{"formula": "rutile HfO2", "case": "(001) face, 4.8 Å thin film", "lab value": "bulk HfO2 (monoclinic, P21/c): band gap = 5.31 eV (powder, 300 K, diffuse reflectance)", "xc": "HSE", "theoretical band-gap energy [eV]": 3.87}
{"formula": "Al3Bi2SbV3", "sg": "C2", "xc": "TPSS", "theoretical band-gap energy [eV]": 0.00}
{"formula": "Ag3Sb", "sg": "Pm-3m", "lab value": "Ag3Sb (phase not stated): band gap = 0 eV (metallic, no gap)", "xc": "GGA-PBE", "theoretical band-gap energy [eV]": 0.00}
{"formula": "Ba4O12Sn3Ti", "sg": "Im-3m", "xc": "GGA-PBE", "theoretical band-gap energy [eV]": 1.92}
{"formula": "GeSb4SnTe8", "sg": "C2/m", "case": "ultrathin sheet, 1 monolayer", "xc": "rev-vdW-DF2", "theoretical band-gap energy [eV]": 0.55}
{"formula": "Ge3Bi3SbAs2Se12", "case": "sheet", "xc": "HSE", "theoretical band-gap energy [eV]": 0.44}
{"formula": "CuRbTe", "sg": "P4/nmm", "case": "(100) face, 9.4 Å thin film", "xc": "HSEsol", "theoretical band-gap energy [eV]": 1.46}
{"formula": "Pb3SeTe2", "sg": "P-3m1", "case": "(10-10) face, 7.9 Å thin film", "xc": "HSE06@PBE", "theoretical band-gap energy [eV]": 1.08}
{"formula": "α-As2Te3", "sg": "C2/m", "lab value": "band gap = 1.0 eV (monoclinic, 0 K)", "xc": "BLYP", "theoretical band-gap energy [eV]": 0.53}
{"formula": "Al4Ni3", "sg": "C2/m", "case": "(001) face, 13.7 Å thin film", "xc": "GGA-PBEsol", "theoretical band-gap energy [eV]": 0.00}
{"formula": "Cs2I6PbSn", "sg": "P4/mmm", "lab value": "CsPb0.5Sn0.5I3 (alloy, Pnma): band gap = 1.34 eV (film, optical absorption)", "xc": "optB88-vdW", "theoretical band-gap energy [eV]": 1.02}
{"formula": "Ga5In3Se8", "sg": "Cm", "case": "ultrathin sheet, 1 monolayer", "xc": "PBE0@PBE", "theoretical band-gap energy [eV]": 3.19}
{"formula": "CdCu2O4Sn", "sg": "C2/m", "case": "(010) face, 8.1 Å thin film", "xc": "GGA-PBEsol", "theoretical band-gap energy [eV]": 0.00}
{"formula": "fluorite CdF2", "sg": "Fm-3m", "case": "(111) surface, 19.0 Å film", "lab value": "bulk CdF2 (cubic fluorite, Fm-3m): band gap = 8.0 eV", "xc": "PBE0@PBE", "theoretical band-gap energy [eV]": 5.79}
{"formula": "GaIn3SSeTe2", "case": "ultrathin sheet", "xc": "HSE", "theoretical band-gap energy [eV]": 2.03}
{"formula": "MgO3Si", "sg": "C2/m", "case": "(001) face, 11.1 Å thin film", "lab value": "bulk MgO3Si (enstatite, Pbca): band gap = 8.8 eV (300 K, normal-incidence specular reflectance)", "xc": "r²SCAN", "theoretical band-gap energy [eV]": 3.40}